## zinc-blende AlAs in F-43m
Boltzmann equation in r2SCAN results
off-diagonal fraction κ_OD/κ_L at 300 K (BTE, r2SCAN): 0.00 %
κ_L,max/κ_L,min at 300 K (r2SCAN, BTE): 1.00
lattice thermal conductivity along the least conductive direction at 300 K (BTE, r2SCAN): 101.92 W/mK
average phonon linewidth-to-frequency ratio at 300 K from the Boltzmann transport equation with r2SCAN: 0.30 %
r²SCAN-calculated mean κ_ph at 300 K: 101.9 W/mK
lab value: thermal conductivity = 98 W/(m K) (300 K)

## tetragonal LaBi2O4I in P4/mmm
Boltzmann equation in r2SCAN+rVV10 results
off-diagonal fraction κ_OD/κ_L at 300 K (BTE, r2SCAN): 3.08 %
lattice thermal conductivity anisotropy κ_max/κ_min at 300 K (dispersion-corrected r2SCAN): 5.17
lattice thermal conductivity along the least conductive direction at 300 K (dispersion-corrected r2SCAN): 1.65 W/mK
average frequency-normalised phonon broadening at 300 K from r2SCAN including dispersion interactions: 2.9 %
average κ_L at 300 K (BTE, r2SCAN): 6.23 W/mK

## In2O(PO4) in P-1
Boltzmann equation in r2SCAN+rVV10 results
off-diagonal fraction κ_OD/κ_L at 300 K (BTE, r2SCAN): 6.31 %
κ_L,max/κ_L,min at 300 K (r2SCAN, BTE): 1.65
lattice thermal conductivity along the least conductive direction at 300 K (BTE, r2SCAN): 3.31 W/mK
average phonon linewidth-to-frequency ratio at 300 K from the Boltzmann transport equation with r2SCAN: 1.98 %
average κ_L at 300 K (BTE, r2SCAN): 4.29 W/mK

## SrGa4Se7 in Pmn21
Boltzmann equation in r2SCAN+rVV10 results
off-diagonal fraction κ_OD/κ_L at 300 K (BTE, r2SCAN): 15.55 %
κ_L,max/κ_L,min at 300 K (r2SCAN, BTE): 2.05
lattice thermal conductivity along the least conductive direction at 300 K (BTE, r2SCAN): 0.59 W/mK
average phonon linewidth-to-frequency ratio at 300 K from the Boltzmann transport equation with r2SCAN: 2.08 %
average κ_L at 300 K (BTE, r2SCAN): 0.97 W/mK
average lattice thermal conductivity at 300 K for a grain size of 20 nm (r2SCAN+rVV10): 0.574 W/mK